formula & symmetry & system & expt. & theory & remark & result \\
\hline
tetragonal F3 Li3 Ni2 O2 & I4/mmm & - & - & PBE+U & - & net magnetic moment 0.0 μB/atom \\
trigonal Mo1 S1 Se3 Ta1 & P3m1 & - & - & PBE+D3(BJ) & - & volume 20 Å³/atom \\
rhombohedral Ga1 Li2 Mn3 O8 & R$\bar{3}$m & at 12 GPa & - & PBEsol & - & net magnetic moment 0.6 μB/atom \\
monoclinic Re1 S4 W1 & P2$_1$/m & - & - & rev-vdW-DF2 & - & formation energy -0.7 eV/atom \\
cubic Bi3 Lu4 P1 & Pm$\bar{3}$m & - & - & revTPSS & doubtful & shear modulus (Hill average) 43.15 GPa; Young's modulus (Hill average) 106.7 GPa; elastic constant C11 169.7 GPa; elastic constant C12 16.04 GPa; elastic constant C44 28.73 GPa; Poisson's ratio (Hill average) 0.236 \\
CuMnO2 & P-1 & at 1.5 GPa & - & r2SCAN & - & mean electron effective mass 1.00 m_e \\
monoclinic Cd1 Mn1 S1 Se1 & Cm & +2.4% shear strain between [010] and [001] & - & PBEsol & - & mean distance to the nearest neighbour 2.423 Å; shortest distance from Cd to its first shell of neighbours 2.520 Å; longest distance from Cd to its first shell of neighbours 2.636 Å \\
monoclinic Cd3 Hg1 S2 Se2 & Cm & - & - & r2SCAN & - & volume 27 Å³/atom \\
CdI2-type hafnium(IV) selenide & - & +2% biaxial strain in the (0001) plane & - & PBE+rVV10L & - & energy relative to the unstrained cell 8.130 meV/atom; mean in-plane stress, positive in tension 2.486 GPa \\
rhombohedral Ge2 N4 Sn1 & R3m & - & - & rev-vdW-DF2 & doubtful & hole mass (harmonic mean over directions) 1.169 m_e \\
tetragonal Hf2 O8 Si1 Ti1 & I$\bar{4}$m2 & +3.6% shear strain between [110] and [001] & - & PBE & - & computed smallest direct gap 3.748 eV \\
tetragonal strontium zirconium oxide & I4/mcm & - & a = 5.85, c = 8.295 Å (tetragonal, high-temperature form, above 900 C), density 5.3 g/cm³ (tetragonal perovskite, 1173 K, theoretical density) & PBEsol & - & lattice constant a 5.744 Å; lattice constant c 8.332 Å; density 5.481 g/cm³; mean distance to the nearest neighbour 2.187 Å \\
AgAsSe2 & R-3m & - & volume 22.54 Å³/atom (diffraction) & PBE & - & volume 22 Å³/atom \\
L10 FeNi & P4/mmm & - & volume 11.49 Å³/atom (diffraction) & SevenNet-0 (machine-learned potential) & - & volume 11 Å³/atom \\
monoclinic C6 Cr1 Ta5 & C2/m & - & - & optB88-vdW & - & density of states within about 0.4 eV of the Fermi level 0.393 states/eV per atom; spin polarisation near the Fermi level 16.51 %; largest spin moment on one atom 2.123 μB \\
Hf1 S2 Se2 W1 & - & two-dimensional (2D) nanosheet & - & PW91 & - & density of states within about 0.2 eV of the Fermi level 0.536 states/eV per atom \\